BeAg2SiSe4 [#82]
functional: hybrid DFT (HSE06)
calculated maximum gap around the Fermi energy: 2.463 eV
calculated E_LUMO − E_HOMO: 2.463 eV

SrCa8Bi6 [#148], (0001)-oriented surface, 14.5 Å thick
functional: vdW-DF3-opt1
VBM depth below vacuum: 3.59 eV

FeRhNi6 [#123], neutral Rh-on-Fe antisite, 32-atom supercell, referenced to the pure elements
functional: DFT (r2SCAN)
formation energy: 0.43 eV

Heusler ZrAu2In [Fm-3m], neutral O interstitial, 32-atom cell, from the pure elements
functional: BLYP
remark: doubtful: it includes the strain energy of another functional's geometry
formation energy: -0.18 eV

ThPbBr6 [#163]
functional: MACE-MPA-0 (machine-learned potential)
mean atomic volume: 39.2 A^3/atom

BaCdO2 [#62], (001)-oriented surface, 6.0 Å thick
functional: DFT (PBEsol)
E_vac − E_CBM: 3.58 eV

Y2Ge3 [#71]
functional: DFT (PBEsol)
E_f: -0.83 eV atom⁻¹

HfTiMo2N2 [#74]
functional: AM05
remark: doubtful: it includes the strain energy of another functional's geometry
formation energy referenced to the P4/nmm phases of HfMoN and TiMoN: 17.72 meV per atom

anatase titania [#141], (101)-oriented surface, 10.5 Å thick
functional: hybrid DFT (HSE06)
VBM depth below vacuum: 8.55 eV
measured: ionisation energy 8.07 eV ((101) face, photoelectron spectroscopy)

Co11Pd3Ni2 [Pm], neutral Co vacancy (site 11 of 11), 32-atom cell
functional: DFT (PBEsol)
density of electronic states g(E) within roughly 0.4 eV on either side of the Fermi level: 1.007 states/eV per atom
spin polarization near the Fermi level: -65.08 %
total magnetic moment per cell: 40.71 μ_B
max. atomic spin moment ms: 1.832 μ_B

FrLiHgSe2 [#119], Bi substituting for Se, site fraction 1/10
functional: DFT (r2SCAN)
lattice constant a: 4.461 Å
cell parameter along the c axis: 15.29 Å
average distance from the impurity site to the 4 nearest atoms: 3.005 Å
volumetric strain based on volume per atom: 2.689 %

WTi2SiC4 [P3m1]
functional: DFT (PBEsol)
density of electronic states g(E) within roughly 0.4 eV on either side of the Fermi level: 0.349 states/eV per atom

Nb4CuSi [#124]
functional: DFT (r2SCAN)
lattice constant a: 6.208 Å
cell parameter along the c axis: 5.031 Å

Fe4Co5Ni7 [#10], neutral Fe monovacancy (site 4 of 4), 32-atom supercell, referenced to the pure elements
functional: r2SCAN+rVV10
remark: doubtful: it includes the strain energy of another functional's geometry
formation energy: 2.42 eV

Ti3TaIn2C2 [#156], (11-20)-oriented surface, 6.2 Å thick
functional: vdW-DF3-opt1
density of electronic states g(E) within roughly 0.2 eV on either side of the Fermi level: 0.730 states/eV per atom

HgZn4Se2Te3 [#8], neutral Se monovacancy (next to 1 Hg and 3 Zn), 30 atoms/cell
functional: hybrid DFT (HSE06)
remark: doubtful: the k-mesh, or the interpolation on it, may be too coarse
calculated maximum gap around the Fermi energy: 0.305 eV
calculated E_LUMO − E_HOMO: 0.305 eV

rock-salt ScAs [Fm-3m], (001) surface, 16.2 Å film
functional: DFT-LDA
vacuum work function: 4.60 eV

MnAu6Ag2 [C2/m]
functional: PET-OMat-S (machine-learned potential)
bulk modulus K: 118 GPa

WPd2Pt [#69]
functional: DFT (PBEsol)
mean atomic volume: 14.7 A^3/atom

V3PO7 [#160], (11-20)-oriented surface, 12.0 Å thick
functional: hybrid DFT (HSE06)
max. atomic spin moment ms: 1.649 μ_B

KMnCl3 (potassium manganese chloride) [#127]
functional: HSE06+SOC
remark: not the ground state
calculated Eg: 3.93 eV

Sr2MnS2F2 [#115]
functional: DD-RSH-CAM
calculated maximum gap around the Fermi energy: 4.693 eV
calculated E_LUMO − E_HOMO: 4.693 eV
max. atomic spin moment ms: 4.449 μ_B

reidite (zirconium orthosilicate) [#88], Ir substituting for Si, doped with 25% iridium
functional: DD-r2SCANH
calculated E_LUMO − E_HOMO: 2.546 eV
total magnetic moment per cell: 1 μ_B
max. atomic spin moment ms: 0.713 μ_B

TaIrZn2 [#216], (110)-oriented surface, 13.1 Å thick
functional: rVV10
remark: doubtful: the cells may differ in a second way, such as a distortion that only some of them made, so their differences needn't come from the stated change
vacuum work function: 4.90 eV